Calculations on Cd4Zn2S3Se3 (C2/m) with DFT-PBEsol yield a cell volume per atom of 19.8 A^3/atom.
With DFT-r2SCAN, we obtain for CsCl-type BaS a directional harmonic mean hole mass ⟨1/mh*⟩⁻¹ of 0.487 m_e.
Calculations on alpha-WCl6 (under 1.5 GPa) with HSE06+D3 yield a calculated Eg (direct) of 2.628 eV.
With DFT-PBEsol, we obtain for Li5PS4Cl2 (Amm2) a cell volume per atom of 18.1 A^3/atom.
Calculations on Zn2In2As2SeS (Pm) ([100]–[010] shear strain: +3.38%) with PET-OMat-S (machine-learned potential) yield an elastic strain energy of 1.490 meV/atom and a shearing stress (τ) of 0.534 GPa.
With ωB97X, we obtain for Bi3SbTe3 (P2_1/m) a calculated Eg (direct) of 4.196 eV.
With DFT-r2SCAN, we obtain for CaMgMo2N6 (P1) ((010) biaxial strain, ε = -2%) a d_max from Ca to its first coordination shell of 2.671 Å and a strain perpendicular to the (010) plane of 1.768 %.
Calculations on SrN (C2/m) ([100]–[010] shear strain: +6.75%) with DFT-r2SCAN yield an electronic DOS in a window of about ±0.2 eV centered on the Fermi energy of 0.496 states/eV per atom, an elastic strain energy of 6.117 meV/atom and a shearing stress (τ) of 1.349 GPa.
With PET-MAD-S 1.6 (machine-learned potential), we obtain for VHf2TaSi4 (Pmmm) a cell volume per atom of 15.9 A^3/atom.
With SevenNet-l3i5 (machine-learned potential), we obtain for Zr2HgAl (P4/mmm) an enthalpy of formation of -0.42 eV atom⁻¹.
With rev-vdW-DF2, we obtain for InGaAlSe3 (Cm) a cell volume per atom of 26.5 A^3/atom.
Calculations on In2O3 (Pnma) with r2SCANh yield a calculated Eg of 1.58 eV. In experiments on In2O3 (Ia-3), the band gap is 2.6 eV.
Calculations on TaNi2Al5 (I4/mmm) (under 6 GPa) with DFT-r2SCAN yield an electronic DOS in a window of about ±0.2 eV centered on the Fermi energy of 0.260 states/eV per atom, a Hill shear modulus of 107.8 GPa, an E_VRH of 269.2 GPa, a c11 of 315.8 GPa, a c12 of 89.71 GPa and a c13 of 129.5 GPa.
Calculations on cubic CaSiO3 perovskite (Pm-3m) with DFT-r2SCAN yield a cell volume per atom of 9.1 A^3/atom. In experiments on CaSiO3 (P-1), the volume is 12.56 Å³/atom (diffraction).
Calculations on Ru2Ge3 (C2/c) with PET-OMat-S (machine-learned potential) yield a Hill shear modulus of 63.96 GPa, an E_VRH of 163.6 GPa, a Poisson's ratio (Hill) of 0.279, a polycrystalline longitudinal sound velocity of 5.095 km s⁻¹, an isotropic aggregate VS of 2.822 km s⁻¹ and a Debye temperature (elastic) of 361.4 K. Measurements on Ru2Ge3 (room-temperature modification, Pbcn) find a Debye temperature of 435 K (1.5 to 5 K, calorimetric, heat capacity).
With r2SCAN+D4, we obtain for C10H12As2O4 (P-1) (remark: doubtful) a directional harmonic mean hole mass ⟨1/mh*⟩⁻¹ of 3.728 m_e.
With DFT-r2SCAN, we obtain for Ag4Co (Ibam) (+0.75% [100] uniaxial strain) an electronic DOS in a window of about ±0.2 eV centered on the Fermi energy of 0.418 states/eV per atom, a spin polarization around the Fermi energy of -36.27 %, a largest atomic spin magnetic moment of 1.995 μ_B, an elastic strain energy of 0.114 meV/atom and a uniaxial stress (+ tensile, − compressive) of 0.294 GPa.
Calculations on Sr3Ge2O7 (I4/mmm) with DFT-r2SCAN yield a directional harmonic mean hole mass ⟨1/mh*⟩⁻¹ of 1.439 m_e.
Calculations on HfPd2Se6 (C2/m) with rVV10 yield an enthalpy of formation of -0.54 eV atom⁻¹.
Calculations on Na2InGaTe4 (I-42m) with DFT-PBEsol yield a wavenumber of the lowest-lying optical phonon at the Brillouin zone centre (negative if imaginary) of 33.35 cm⁻¹.
Calculations on Ti5NbRu6 (Immm) with DFT-PBEsol (remark: without LO-TO splitting) yield a highest-frequency Γ mode without LO–TO splitting of 321 cm⁻¹.
Calculations on α-UH2O4 with DFT-r2SCAN yield a cell volume per atom of 10.7 A^3/atom. Experiment gives UH2O4 (Pbca) a volume of 12.59 Å³/atom (diffraction).
Calculations on V4MnRu (P4/mmm) ([100]–[001] shear strain: +4.5%) with mTASK yield an electronic DOS in a window of about ±0.2 eV centered on the Fermi energy of 0.528 states/eV per atom.
Calculations on Mg3Y2LuN3O3 (C2/m) (in the Mg3LuSc2N3O3 lattice) with DFT-r2SCAN yield a ⟨dNN⟩ of 2.192 Å and an average nearest-neighbor distance at the 6-coordinate Y site of 2.233 Å.